## NbRuAs (F-43m)
DFT (r2SCAN) results
formation energy: -0.61 eV/atom

## HfZr3Pd8 (Immm)
PET-MAD-S 1.6 (machine-learned potential) results
formation energy: -0.80 eV/atom

## AgCNS (R3m)
RPA@r²SCAN results
formation energy: 0.25 eV/atom
experimental value: AgCNS (C2/c): formation enthalpy = 87.91 kJ/mol

## Ti₄RhPd (P4/mmm)
rev-vdW-DF2 results
formation energy: -0.56 eV/atom

## AgGaCl3Br (P1)
r²SCAN+D3(BJ)-ATM results
remark: doubtful: it includes the strain energy of another functional's geometry
formation energy: -1.11 eV/atom

## CuZn₂AlTe₄ (I4̄2m)
r²SCAN+D4 results
formation energy: -0.48 eV/atom

## InAl₄Sb₄As (Cm)
PET-MAD-S 1.6+D3(BJ) (machine-learned potential) results
formation energy: -0.27 eV/atom

## Zr₂CuAl (I4/mmm)
AM05 results
formation energy: -0.26 eV/atom

## Nb₂RhNiCu₂Al₂ (P4̄m2)
r²SCAN+rVV10 results
formation energy: -0.38 eV/atom

## Al₂Ga₂AsSb₃ (Pmm2)
TPSS results
formation energy: -0.18 eV/atom

## Ca₃Ga₂As₄ (C2/c)
r²SCAN+D3(BJ) results
formation energy: -1.05 eV/atom

## CdHgZnS₃ (Imm2)
PET-OMAD-S (machine-learned potential) results
formation energy: -0.53 eV/atom

## BSiSbN₄ (R3)
MACE-MPA-0 (machine-learned potential) results
formation energy: -0.41 eV/atom

## NaLiAg₂Sr₂S₄ (Cm)
DFT (r2SCAN) results
formation energy: -1.45 eV/atom

## K₂Na₂SeTe (P4mm)
DFT (PBEsol) results
formation energy: -1.03 eV/atom

## K₂TeCl₄ (I4/mmm)
SevenNet-l3i5 (machine-learned potential) results
formation energy: -1.36 eV/atom

## SrI₂ (R3̄m)
DFT (LDA) results
formation energy: -2.07 eV/atom
experimental value: SrI2 (Pbca): formation enthalpy = -562 kJ/mol (quoted from a thermochemical compilation)

## Mg2Zn2Se3S (Pc)
DFT (PBEsol) results
formation energy: -0.98 eV/atom

## IrPdNi₂Si₂ (P4mm)
DFT (r2SCAN) results
formation energy: -0.60 eV/atom

## Rh2CuGe (Fm-3m)
PET-OMAD-S (machine-learned potential) results
formation energy: -0.41 eV/atom

## NbCoRuSi2 (I-4m2)
r²SCAN+rVV10 results
remark: doubtful: it includes the strain energy of another functional's geometry
formation energy: -0.44 eV/atom

## NaMgHgSb (F-43m)
PET-OMAD-S (machine-learned potential) results
formation energy: -0.31 eV/atom

## LiYAuIn (F-43m)
SCAN results
formation energy: -0.89 eV/atom

## ScAlCO (R3̄m)
DFT (r2SCAN) results
formation energy: -1.95 eV/atom

## V2Ag3Zn (P4/mmm)
PBEsol+SOC results
remark: not the ground state; doubtful: it includes the strain energy of another functional's geometry
formation energy: 0.27 eV/atom

## Hg₇S₄Se₃ (R3m)
DFT (PBEsol) results
formation energy: -0.19 eV/atom

## VPdGa (P6̄2m)
LAK results
remark: doubtful: it includes the strain energy of another functional's geometry
formation energy: -0.26 eV/atom

## Hf₂SnS₆ (P3̄m1)
mBEEF results
remark: doubtful: it includes the strain energy of another functional's geometry
formation energy: -1.28 eV/atom

## Sn₆Se₂TeS₃ (C2)
PET-MAD-S 1.6 (machine-learned potential) results
formation energy: -0.38 eV/atom

## TaPO (P2₁/c)
DFT (LDA) results
remark: doubtful: it includes the strain energy of another functional's geometry
formation energy: -1.60 eV/atom

## BaC2N2S2 (C2/c)
DFT (PBEsol) results
formation energy: -0.47 eV/atom

## Sc2Te3 (P-3m1)
mBEEF results
remark: doubtful: it includes the strain energy of another functional's geometry
formation energy: -1.30 eV/atom